DFT results

LDA predicts that the magnesium beryllium oxide MgBeO$_2$ (P3m1, trigonal) has an elastic constant C33 of 307.2 GPa, an elastic constant C44 of 45.02 GPa, a Poisson's ratio (Hill average) of 0.343, a longitudinal speed of sound in a polycrystal of 8.818 km/s, a transverse speed of sound in a polycrystal of 4.314 km/s and an elastic Debye temperature of 687.9 K.
r2SCAN+rVV10 gives tungsten(IV) selenide (P6$_3$/mmc, hexagonal) (cell parameters taken from WS$_2$) an elastic constant C33 of 153.1 GPa, an elastic constant C44 of 44.19 GPa and a Poisson's ratio (Hill average) of 0.234. Experimentally, WSe2 (2H, P63/mmc) has a C33 of 52.1 GPa (few layers, 300 K, Raman spectroscopy with linear chain analysis) and a C44 of 18.6 GPa (few layers, 300 K, Raman spectroscopy with linear chain analysis).
PBE predicts that Ba2InTaO6 (P4/mmm) has an elastic constant C33 of 204.4 GPa, an elastic constant C44 of 70.11 GPa, a Poisson's ratio (Hill average) of 0.256, a longitudinal speed of sound in a polycrystal of 5.679 km/s, a transverse speed of sound in a polycrystal of 3.252 km/s and an elastic Debye temperature of 438.0 K.
PBE+D3(BJ) gives C1 Ge1 Sn2 (P$\bar{4}$m2, tetragonal) an elastic constant C33 of 112.7 GPa, an elastic constant C44 of 51.22 GPa, a Poisson's ratio (Hill average) of 0.257, a Vickers hardness (empirical estimate) of 6.079 GPa, a longitudinal speed of sound in a polycrystal of 4.526 km/s and a transverse speed of sound in a polycrystal of 2.590 km/s.
PBE+D3(BJ) gives I1 Mg2 P1 (R3m, rhombohedral) (cell parameters taken from Mg$_2$PBr) an elastic constant C33 of 61.83 GPa and an elastic constant C44 of 8.85 GPa.
PBEsol gives Li2HgSiTe4 (I-42m) an elastic constant C33 of 35.18 GPa, an elastic constant C44 of 7.68 GPa, a Poisson's ratio (Hill average) of 0.353, a longitudinal speed of sound in a polycrystal of 2.839 km/s, a transverse speed of sound in a polycrystal of 1.354 km/s and an elastic Debye temperature of 146.3 K.
r2SCAN predicts that 2H-gallium(III) antimonide has an elastic constant C33 of 123.0 GPa, an elastic constant C44 of 27.60 GPa, a Poisson's ratio (Hill average) of 0.246, a Vickers hardness (empirical estimate) of 4.962 GPa, a longitudinal speed of sound in a polycrystal of 4.206 km/s and a transverse speed of sound in a polycrystal of 2.442 km/s. In the lab, GaSb (F-43m) shows a Knoop hardness of 450 kgf/mm², or 4.41 GPa (25 g load, orientation-dependent), a longitudinal speed of sound of 4.3 km/s and a transverse speed of sound of 2.52 km/s. In the lab, GaSb (sphalerite, F-43m) shows a Poisson's ratio of 0.3.
PBE gives AlP (P63mc) (on the lattice of AlAs) an elastic constant C33 of 118.7 GPa, an elastic constant C44 of 37.16 GPa, a Poisson's ratio (Hill average) of 0.152, a longitudinal speed of sound in a polycrystal of 7.143 km/s, a transverse speed of sound in a polycrystal of 4.575 km/s and an elastic Debye temperature of 522.0 K. As measured, unstrained AlP (F-43m) has a Debye temperature of 687 K (300 K).